Computed values

Mg3AlGaSe6 in #160, uniaxial [1-100] strain of -1.5%
functional: HISS+SOC
calculated lowest direct band-gap energy E_dir: 0.681 eV

CdZnSe2 in #186
functional: OFR2
calculated lowest direct band-gap energy E_dir: 0.846 eV
expt.: CdZnSe2 (alloy, F-43m): band gap = 2.1 eV (experimental value quoted from Adachi's 2009 compilation)

MgYScHfO6 in R3, -3.6% biaxial strain in the (0001) plane, other dimensions held
functional: DFT-r2SCAN
calculated lowest direct band-gap energy E_dir: 5.295 eV

Li5AlO4 in #10
functional: DD-r²SCANH
calculated lowest direct band-gap energy E_dir: 8.923 eV

K2ScSbTe3S in Pm, -2.4% uniaxial strain along [001]
functional: DFT-HSE06
calculated lowest direct band-gap energy E_dir: 2.023 eV

In3GaP3As in #8, under biaxial strain of +2.4% in the (001) plane
functional: evGW@r²SCAN
calculated lowest direct band-gap energy E_dir: 0.892 eV

BN in #187, -4.5% [1-100] uniaxial strain, lateral dimensions fixed
functional: DFT (LDA)
calculated lowest direct band-gap energy E_dir: 4.421 eV
expt.: BN (hexagonal layered, P63/mmc): smallest direct gap = 6.36 eV (film, 300 K, photocurrent excitation spectroscopy)

BeAl2SiN4 in #121
functional: DFT-PBEsol
calculated lowest direct band-gap energy E_dir: 3.276 eV

wolframite-type ScTaO4 in #13, uniaxial [010] strain of -3%
functional: DFT-HSE06
calculated lowest direct band-gap energy E_dir: 5.774 eV
elastic strain energy: 6.174 meV per atom
uniaxial normal stress (compression negative): -5.673 GPa

Mg2As2O7 in C2/m, at 15 GPa
functional: mBJ
calculated lowest direct band-gap energy E_dir: 6.484 eV

GaBP2 in #115, under biaxial strain of -1.2% in the (110) plane
functional: PBE0
calculated lowest direct band-gap energy E_dir: 1.978 eV

TlAuI2 in #12, uniaxial [001] strain of -1%
functional: mBJ
calculated lowest direct band-gap energy E_dir: 2.881 eV

AlB2P2As in I-4m2, +2% biaxial strain in the (001) plane, other dimensions held
functional: evGW0@r²SCAN
calculated lowest direct band-gap energy E_dir: 1.686 eV

GeBi2Te4 in #166, uniaxial [1-100] strain of +0.75%
functional: r²SCAN+rVV10
calculated lowest direct band-gap energy E_dir: 0.827 eV
expt.: unstrained GeBi2Te4 (R-3m): band gap = 0.23 eV

Hf2SnTiO8 in Cmm2
functional: DFT-HSE06
calculated lowest direct band-gap energy E_dir: 4.036 eV

Cu2InGaO4 in #12
functional: DD-r²SCANH
calculated lowest direct band-gap energy E_dir: 2.481 eV

Lu2O2Te in #164
functional: DD-RSH-CAM+SOC
calculated lowest direct band-gap energy E_dir: 1.129 eV

GaAl2N3 in #71, P = 2 GPa
functional: DFT-PBEsol
calculated lowest direct band-gap energy E_dir: 2.865 eV
expt.: GaAl2N3 (alloy, P63mc): band gap = 4.87 eV (film, optical transmittance and reflectance)

Zn3SeTe2 in #156
functional: mBJ
calculated lowest direct band-gap energy E_dir: 1.849 eV

MgZnTe2 in #160
functional: r²SCAN+rVV10
calculated lowest direct band-gap energy E_dir: 1.839 eV

CsRb2Cl3 in #164
functional: DFT-HSE06
calculated lowest direct band-gap energy E_dir: 6.168 eV

MoCl6 in P-31m, at 1 GPa
functional: SOGGA
calculated lowest direct band-gap energy E_dir: 1.056 eV

Cs2TiF6 in #164, lattice parameters set to Cs2HfF6 values
functional: DFT-PBEsol
calculated lowest direct band-gap energy E_dir: 5.073 eV

In5AlAs6 in #156, uniaxial [1-100] strain of -1.5%
functional: DFT-HSE06
calculated lowest direct band-gap energy E_dir: 0.645 eV
elastic strain energy: 1.643 meV per atom
uniaxial normal stress (compression negative): -1.269 GPa